Simulation summary

compound, space group, system, functional, remark, result, lab value
TaNbVN3, P3m1, (0001)-plane biaxial strain: +3.6%, GGA-PBE, doubtful, density of states within about 0.2 eV of the Fermi energy 0.170 states/eV per atom, -
HfZrSi2O8, I-4m2, -, GGA-PBE, without LO-TO splitting, maximum zone-center phonon frequency (no LO-TO splitting) 980 cm^-1, "HfZrSi2O8 (alloy, I41/amd): highest zone-centre phonon 1014 cm⁻¹ (Raman spectroscopy)"
SiSn, P63mc, -, vdW-DF-cx, -, lowest optical-branch frequency at the BZ center (negative for an imaginary mode) 41.73 cm^-1, -
AuBiSe2, P3m1, -, GGA-PBEsol, -, formation energy per atom 0.02 eV/atom, -
Ba4CaO5, I4/mmm, -, rigid-ion Morse (force field), without LO-TO splitting, maximum zone-center phonon frequency (no LO-TO splitting) 520 cm^-1, -
AuSi4, Ccce, at 5 gigapascals, PET-OMat-S (machine-learned potential), -, V/N 15.7 Å^3/atom, -
wurtzite AlSb, -, -, PET-OMAD-S (machine-learned potential), -, V/N 29.1 Å^3/atom, AlSb (F-43m): volume 28.86 Å³/atom (diffraction)
InGaAsSb, Pmm2, -, PET-OMat-S (machine-learned potential), -, formation energy per atom -0.17 eV/atom, -
Au2ZnSnS4, I-42m, -, BLYP, -, theoretical electronic band gap 0.00 eV, -
Janus SnSSe, -, -, MACE-MPA-0+D3(BJ) (machine-learned potential), -, stiffness matrix element C44 9.24 GPa, -
HfZrTiN3, P-6m2, -0.5% biaxial strain in the (0001) plane, GGA-PBE, -, strain component in the direction normal to (0001) 0.199 %, -
Zn2ZrTiO6, C2/m, (001)-plane biaxial strain: +1%, GGA-PBE, -, average electron effective mass 1.25 mₑ, -
WIr3O8, R-3, -, r²SCAN, -, density of states within about 0.4 eV of the Fermi energy 0.284 states/eV per atom, -
TiPdGe, P4/nmm, -, AM05, -, density of states within about 0.2 eV of the Fermi energy 0.795 states/eV per atom, -
Zr4HfO10, R-3m, (0001)-plane biaxial strain: +1%, HSEsol, -, theoretical Eg^dir 5.299 eV, -
SnGe3Se4, C2/m, -, GGA-PBEsol, -, V/N 22.6 Å^3/atom, -